Simulation summary

r2SCAN meta-GGA predicts that BaCuO2 (P6_3/mmc, no. 194) has a cell volume per atom of 21.9 A^3/atom.
r2SCAN+rVV10 predicts that C12H18BrN4O3Re (P-1, no. 2) has a cell volume per atom of 9.8 A^3/atom.
r2SCAN meta-GGA predicts that Ge2Rh5Sc2Sn (P4/mbm, no. 127) has a cell volume per atom of 16.1 A^3/atom.
r2SCAN meta-GGA predicts that Au2In2Sn (Cmcm, no. 63) has a cell volume per atom of 24.4 A^3/atom.
r2SCAN+rVV10 gives Ba2NiIr (R3m) a cell volume per atom of 33.0 A^3/atom.
r2SCAN+U gives Ni3Pa(BO3)4 (C2) a cell volume per atom of 9.9 A^3/atom.
r2SCAN+rVV10 predicts that PrRbSiTe4 (P2_1/m, no. 11) has a cell volume per atom of 36.3 A^3/atom.
r2SCAN+rVV10 predicts that AgCu(NH3)4(SCN)3 (C2/m, no. 12) has a cell volume per atom of 11.2 A^3/atom. Measurements on it find a volume of 12.01 Å³/atom (298 K, diffraction).
r2SCAN+rVV10 gives LiPa3Rb4S8 (R-3m, no. 166) a cell volume per atom of 27.3 A^3/atom.
r2SCAN+rVV10 gives GaK2Sb2 (Pnma, no. 62) a cell volume per atom of 35.1 A^3/atom.
r2SCAN meta-GGA predicts that Mg6ZnGa2 (Immm) has a cell volume per atom of 22.3 A^3/atom.
r2SCAN+rVV10 predicts that ZnHPO4·H2O (P-1, no. 2) has a cell volume per atom of 9.3 A^3/atom.
r2SCAN meta-GGA gives CrMo14W (P4/mmm, no. 123) a cell volume per atom of 15.4 A^3/atom.
r2SCAN+rVV10 predicts that Al2CuITe3 (Cm, no. 8) has a cell volume per atom of 30.5 A^3/atom.
r2SCAN meta-GGA gives InNi2Y2 (Cmmm, no. 65) a cell volume per atom of 20.3 A^3/atom.
r2SCAN meta-GGA gives Au3Ca2Ga4Mg (P-4m2, no. 115) a cell volume per atom of 20.4 A^3/atom.
r2SCAN+rVV10 gives C15H9Br2NO3 (P-1, no. 2) a cell volume per atom of 11.5 A^3/atom.
r2SCAN+U predicts that CuF12Ra2V2 (P1, no. 1) has a cell volume per atom of 14.2 A^3/atom.
r2SCAN meta-GGA predicts that O6Rb2SnY2 (C2/m, no. 12) has a cell volume per atom of 17.7 A^3/atom.
r2SCAN+rVV10 predicts that C12H14N2O8S2 (P2_1/c, no. 14) has a cell volume per atom of 9.4 A^3/atom.
r2SCAN+rVV10 gives FrNbSe3 (P6_3mc, no. 186) a cell volume per atom of 31.2 A^3/atom.
r2SCAN+U predicts that Ba4Cu6O13Y2 (Fmmm, no. 69) has a cell volume per atom of 14.1 A^3/atom. In the lab, Ba4Cu6O13Y2 (Pmmm) shows a volume of 14.02 Å³/atom (diffraction).
r2SCAN meta-GGA predicts that Hf3Mn2Co (Pmmm) has a cell volume per atom of 16.2 A^3/atom.
r2SCAN meta-GGA gives GdNi4Si (Cmmm, no. 65) a cell volume per atom of 13.4 A^3/atom.
r2SCAN meta-GGA gives BiCGaLa4 (Cmcm, no. 63) a cell volume per atom of 31.0 A^3/atom.
r2SCAN meta-GGA predicts that CaCu2P4 (Fddd, no. 70) has a cell volume per atom of 17.5 A^3/atom.
r2SCAN+U predicts that Mg2O6ScW (P1, no. 1) has a cell volume per atom of 10.9 A^3/atom.
r2SCAN+rVV10 predicts that BrF3Tl2 (C2/m, no. 12) has a cell volume per atom of 21.5 A^3/atom.
r2SCAN meta-GGA gives LuN3Zn3 (P6_3/mmc, no. 194) a cell volume per atom of 12.0 A^3/atom.
r2SCAN meta-GGA gives Ag2Ca4Sr (P2_1/m, no. 11) a cell volume per atom of 34.5 A^3/atom.
r2SCAN meta-GGA predicts that F5HNa6 (C2/m, no. 12) has a cell volume per atom of 12.3 A^3/atom.
r2SCAN meta-GGA gives Ga3Pt2Sc2Si (Cm, no. 8) a cell volume per atom of 16.5 A^3/atom.